Crystal & Symmetry & Case & Method & Remark & Top optical phonon [cm⁻¹] & experiment \\
\hline
In2Ga3N5 & C2 & - & GFN1-xTB (tight binding) & without LO-TO splitting & 472 & - \\
ordered ScGa$_{0.5}$Al$_{0.5}$ & Cmmm & - & MACE-MPA-0 (machine-learned potential) & without LO-TO splitting & 290 & - \\
ZnSnO3 & C2/m & - & MACE-MPA-0 (machine-learned potential) & without LO-TO splitting & 630 & - \\
ZnGa$_6$SiN$_8$ & P$\bar{4}$2m & - & PET-OMat-S (machine-learned potential) & without LO-TO splitting & 779 & - \\
hcp copper & - & under 6 GPa pressure & GGA-PBE & without LO-TO splitting & 279 & - \\
RuCoTiSi$_6$ & I4mm & - & PET-OMat-S (machine-learned potential) & without LO-TO splitting & 404 & - \\
TaVS$_5$ & C2/m & - & PET-MAD-S 1.6 (machine-learned potential) & without LO-TO splitting & 508 & - \\
SnGeSi$_2$O$_8$ & P2/m & - & GGA-PBEsol & without LO-TO splitting & 898 & - \\
Ga4Sn3Ge & I-42m & - & PET-OMAD-S (machine-learned potential) & without LO-TO splitting & 187 & - \\
hcp K & P63/mmc & - & GGA-PBEsol & without LO-TO splitting & 78 & - \\
fluorite-type Al$_2$Cu & - & - & GGA-PBEsol & without LO-TO splitting & 287 & - \\
CdZnO2 & R3m & on the lattice of MgZnO2 & GGA-PBEsol & without LO-TO splitting & 662 & - \\
tin (Sn) & P6$_3$/mmc & - & GFN1-xTB (tight binding) & without LO-TO splitting & 221 & Sn (β-Sn, I41/amd): highest zone-centre phonon = 126.6 cm⁻¹ (Γ5 mode, zero-pressure value of fit to pressure data, Raman spectroscopy) \\
RuCoIrSi$_6$ & I4mm & - & MACE-MPA-0 (machine-learned potential) & without LO-TO splitting & 345 & - \\
orthorhombic barium titanate & - & biaxially strained by -2.4% in the (100) plane & rigid-ion Morse (force field) & doubtful; without LO-TO splitting & 676 & unstrained BaTiO3 (Amm2): highest zone-centre phonon = 532 cm⁻¹ (Raman scattering) \\
wurtzite aluminum antimonide & P6$_3$mc & biaxially strained by -2% in the (10$\bar{1}$0) plane & GGA-PBE & without LO-TO splitting & 324 & unstrained AlSb (F-43m): highest zone-centre phonon = 319 cm⁻¹ (infrared reststrahlen reflectivity) \\
Fe$_3$Co$_2$Ni & P$\bar{3}$m1 & - & PET-OMat-S (machine-learned potential) & without LO-TO splitting & 253 & - \\
V5C2N3 & R-3m & - & PET-OMat-S (machine-learned potential) & without LO-TO splitting & 705 & - \\
Ni$_3$Au & Pm$\bar{3}$m & - & GGA-PBEsol & without LO-TO splitting & 259 & - \\
PdIn & Pm-3m & - & GGA-PBE & without LO-TO splitting & 131 & - \\
Cu4InBi & F-43m & - & PET-OMat-S (machine-learned potential) & without LO-TO splitting & 226 & - \\
Al$_3$B$_5$Ge & Amm2 & - & PET-MAD-S 1.6 (machine-learned potential) & without LO-TO splitting & 943 & - \\
SnSi$_{11}$ & Cm & - & MACE-MPA-0 (machine-learned potential) & without LO-TO splitting & 438 & - \\
tungsten trioxide (WO$_3$) & Pm$\bar{3}$m & [110] axis strained uniaxially by -1.5% & PET-OMAD-S (machine-learned potential) & without LO-TO splitting & 604 & - \\
RbBa$_2$PCl$_2$ & P$\bar{6}$m2 & using the CsBa$_2$PCl$_2$ cell parameters & GGA-PBE & without LO-TO splitting & 235 & - \\
Fe$_3$PtNi & P4mm & - & PET-OMat-S (machine-learned potential) & without LO-TO splitting & 274 & - \\
SnC5Si2 & Cm & - & PET-OMat-S (machine-learned potential) & without LO-TO splitting & 979 & - \\
GeTiCSn & P3m1 & - & PET-OMat-S (machine-learned potential) & without LO-TO splitting & 649 & - \\
Sr$_2$ZrRuO$_6$ & C2/m & - & MACE-MPA-0 (machine-learned potential) & without LO-TO splitting & 715 & - \\
A-type lanthanum oxide & - & - & GGA-PBE & without LO-TO splitting & 427 & highest zone-centre phonon = 408 cm⁻¹ (single crystal, Raman spectroscopy) \\
WTiO$_4$ & Cmmm & - & SevenNet-0 (machine-learned potential) & doubtful: it relaxed to a cell whose proportions differ from the given one's by over 8%; without LO-TO splitting & 670 & - \\
Cd2HgSTe2 & P3m1 & - & GGA-PBEsol & without LO-TO splitting & 245 & - \\